Poisson's ratio: calculated and measured

orthorhombic Zr2WO4(PO4)2
- calculated, r2SCAN: 0.27
- measured: 0.25 (ceramic, sintered with MgO additive, about 97% dense)

half-Heusler ZrCoBi
- calculated, MACE-MPA-0 (machine-learned potential): 0.306
- calculated, PET-OMAD-S (machine-learned potential): 0.272
- calculated, r2SCAN: 0.27
- calculated, PBEsol: 0.278
- measured: 0.278 (polycrystal, 295 K, ultrasonic speeds of sound)

tetragonal WSi2 (I4/mmm)
- calculated, PBEsol: 0.167
- calculated, r2SCAN: 0.158
- calculated, PBE: 0.163
- calculated, HSE06: 0.157
- calculated, vdW-DF3-opt2: 0.164
- measured: 0.15 (single crystal, ultrasonic pulse echo at room temperature)
- measured: 0.14

tetragonal AgGaS2
- calculated, r2SCANh: 0.364
- calculated, PBE0: 0.347
- calculated, LDA: 0.367
- calculated, HSE06+D3: 0.374
- calculated, PBEsol: 0.363
- measured: 0.37